{"formula": "Au2PdSn4", "sg": "R-3m", "xc": "HSE03+SOC", "density of electronic states g(E) within roughly 0.2 eV on either side of the Fermi level [states/eV per atom]": 0.391}
{"formula": "Mg₃Sb₂O₈", "sg": "Cmce", "xc": "PET-OMat-S (machine-learned potential)", "lowest optical phonon frequency at Γ (imaginary shown as negative) [cm⁻¹]": 92.54}
{"formula": "Fe4PtNi", "sg": "P6/mmm", "case": "-1% biaxial strain in the (0001) plane", "xc": "LDA", "magnetization M [μ_B/atom]": 1.3}
{"formula": "MgScPt₄Ge₂", "sg": "Amm2", "xc": "MGGAC", "computed band gap Eg [eV]": 0.0}
{"formula": "Ca₅B₃O₉F", "sg": "Cm", "case": "[100]–[010] shear strain: +6.75%", "xc": "PET-OMat-S (machine-learned potential)", "E_strained − E_unstrained [meV atom⁻¹]": 7.095, "shearing stress [GPa]": 2.584}
{"formula": "Mg₂SnCdSe₄", "sg": "C2/m", "xc": "r²SCAN", "Voigt–Reuss–Hill shear modulus [GPa]": 34.61, "aggregate Young's modulus Y (VRH) [GPa]": 87.82, "Poisson's ratio from the Hill-averaged bulk and shear moduli": 0.269, "longitudinal wave velocity of the polycrystalline aggregate [km/s]": 4.502, "transverse acoustic velocity vT in polycrystalline form [km/s]": 2.532}
{"formula": "CuCrO2", "sg": "P63/mmc", "case": "spins parallel", "expt.": "CuCrO2 (R-3m): ordered moment = 2.8 μB (for Cr, give or take 0.2, the largest moment of an elliptical helix, at 5 K, by neutron diffraction, on a single crystal)", "xc": "LDA+U", "highest spin moment of any atom [μ_B]": 2.504}
{"formula": "β-KrF₂", "sg": "P4₂/mnm", "case": "at a pressure of 2 GPa", "xc": "rVV10", "reciprocal of the direction-averaged inverse hole effective mass [m0]": 1.790}